Simulation summary

With r²SCAN, we obtain for Mg2TeO5 (10-1) (C2/c) a surface energy of 1.16 J/m².

With r²SCAN, we obtain for CaMnGe (P4/nmm) a net magnetic moment of 0.00 μB per atom.

Calculations on alpha-AlF3 (R-3c) with r²SCAN yield a bulk modulus of 47 GPa. Experimentally, it has a bulk modulus of 53.06 GPa (powder, 295 K, diamond-anvil X-ray diffraction).

Calculations on Hf3Te (I-4) with r²SCAN yield a root-mean-square Fermi velocity of 1.80 10⁵ m/s, a plasma frequency along a of 1.60 eV, a plasma frequency along b of 1.60 eV and a plasma frequency along c of 1.17 eV.

Calculations on ScIn3S6 (R3) (carriers: holes, per-atom: 0.1) with GGA-PBEsol yield a superconducting temperature with 0.1 holes per atom of 2.6 K, a superconducting temperature by anisotropic theory with 0.1 holes per atom of 3.0 K, an electron-phonon coupling λ with 0.1 holes per atom of 0.57 and a logarithmic mean energy of the phonons that couple with 0.1 holes per atom of 13.0 meV.

Calculations on Nd4SbTe3 (I4/mmm) with r²SCAN yield a density of 6.94 g/cm³, an energy above competing phases of 2 meV/atom and a states at Fermi level of 0.48 per eV per atom.

With Boltzmann transport at a constant relaxation time (r2SCAN's bands fitted to HSE06's, with spin-orbit coupling), we obtain for K5AuI4 (I4/mmm) (temperature: 600, bands: hse06, doping: 19) a Seebeck coefficient with 10¹⁹ electrons per cm³ at 600 K from the bands alone of -387 μV/K, a conductivity mass with 10¹⁹ electrons per cm³ at 600 K of 0.66 mₑ, a complexity factor with 10¹⁹ electrons per cm³ at 600 K of 1.9, a peak power factor with electrons at 600 K for 10 fs of 15.3 μW/(cm K²), a peak power factor with electrons at 600 K for 10 fs along the best axis of 23.0 μW/(cm K²) and a ratio of the best axis's peak power factor with electrons at 600 K to the worst axis's at that doping of 1000.

With r²SCAN, we obtain for Li8PdO6 (R-3) a formation energy of -1.77 eV per atom.

Calculations on Ca2Mg2CuAs3 (P63/mmc) with r2SCAN+rVV10 yield a shear modulus of 45 GPa and a Young's modulus of 108 GPa.

With Boltzmann equation in the hybrid HSE06+D3, we obtain for CaBi2Te4 (R-3m) (temperature: 300) a mean lattice thermal conductivity at 300 K by the Boltzmann equation in HSE06 of 2.90 W/(m K), a lattice thermal conductivity in its worst direction at 300 K by the Boltzmann equation in HSE06 of 1.73 W/(m K), a ratio of the best direction's lattice thermal conductivity to the worst's at 300 K by the Boltzmann equation in HSE06 of 2.02 and a mean width of the phonons, as a share of their frequency, at 300 K by the Boltzmann equation in HSE06 of 1.18 %.

Calculations on Ca5Cu2 (11-1) (C2/c) with r²SCAN yield a surface energy of 0.62 J/m².

With strained cells' levels (r2SCAN, without spin-orbit coupling), we obtain for HgBeS2 (I-42d) an electrons' deformation potential of 4.4 eV.